GeSb4STe6 (space group P-3m1) / r2SCAN+rVV10 / enthalpy of formation -0.15 eV per atom
Laves phase CsBi2 (space group Fd-3m) / WC / enthalpy of formation -0.33 eV per atom
InGaAlAs3 (space group C222_1) / LDA / enthalpy of formation -0.34 eV per atom
Ti3VCN (space group Imm2) / r2SCAN / enthalpy of formation -1.01 eV per atom
RbLiHgTe (space group F-43m) / rMS-RPBEl / enthalpy of formation -0.57 eV per atom
MgZr6Sn (space group P-6m2) / LDA (remark: doubtful: it includes the strain energy of another functional's geometry) / enthalpy of formation -0.22 eV per atom
In4Al2NAs5 (space group Pm) / PBEsol / enthalpy of formation -0.16 eV per atom
VCuPd2 (space group I-4m2) / MACE-MPA-0 (machine-learned potential) / enthalpy of formation -0.14 eV per atom
AuIn2 (space group P4/mmm) / SevenNet-l3i5 (machine-learned potential) / enthalpy of formation -0.13 eV per atom; vs measured: AuIn2 (Fm-3m): formation enthalpy = -18 kcal/mol (298.15 K)
Ba2IrPtO6 (space group Fm-3m) / LDA (remark: not the ground state; doubtful: it includes the strain energy of another functional's geometry) / enthalpy of formation -1.88 eV per atom
SrB2C2 (space group P4/mbm) / SCAN / enthalpy of formation -0.41 eV per atom
Sn3Se4Te2 (space group P-3m1) / r2SCAN+D3(BJ) / enthalpy of formation -0.31 eV per atom
Sn2Si3Se6 (space group C2) / PET-MAD-S 1.6 (machine-learned potential) / enthalpy of formation -0.14 eV per atom
Si2Se3S (space group P2_1) / r2SCAN+D3(BJ) / enthalpy of formation -0.59 eV per atom
K2InCoO4 (space group Cm) / HSE06 / enthalpy of formation -1.35 eV per atom
IrCuAl2 (space group P4/mmm) / PBEsol / enthalpy of formation -0.58 eV per atom
BiSO (space group I4/mmm) / r2SCAN / enthalpy of formation -0.88 eV per atom
K2CuIrH6 (space group P-3m1) / PBEsol / enthalpy of formation -0.32 eV per atom
Ir4GeSi (space group P4mm) / LDA / enthalpy of formation -0.06 eV per atom
NaAg3Sr2S4 (space group Cm) / PBEsol / enthalpy of formation -1.07 eV per atom
TaHf3C4 (space group Pm-3m) / PBEsol / enthalpy of formation -0.94 eV per atom
Ti2Ta2N3 (space group I4/mmm) / PBEsol / enthalpy of formation -1.47 eV per atom
CsInBr3 (space group Imm2) / PET-OMat-S+D3(BJ) (machine-learned potential) / enthalpy of formation -1.46 eV per atom
Na2SnZrSeS3 (space group Pm) / PBEsol / enthalpy of formation -1.18 eV per atom
InGaAsBi (space group P3m1) / HSE06 / enthalpy of formation -0.19 eV per atom
PtCuAl4 (space group R-3m) / MS0 / enthalpy of formation -0.61 eV per atom
CoRu3Sn8 (space group P422) / MACE-MPA-0 (machine-learned potential) / enthalpy of formation -0.14 eV per atom
Pb3Zn2SeTe4 (space group R3m) / HSE06 (remark: doubtful: it includes the strain energy of another functional's geometry) / enthalpy of formation -0.38 eV per atom
Ba4Zn (space group I4/mmm) / AM05 / enthalpy of formation 0.13 eV per atom
HfWGa4 (space group F-43m) / HSE06 / enthalpy of formation 0.08 eV per atom
ZrPd (space group P4/nmm) / PBEsol / enthalpy of formation -0.61 eV per atom; vs measured: ZrPd (Cm): formation enthalpy = -122.6 kJ/mol, or -0.6353 eV/atom (high-temperature mixing calorimetry at 1400 K)
ZrTaV2Ge2 (space group P4mm) / r2SCAN / enthalpy of formation -0.59 eV per atom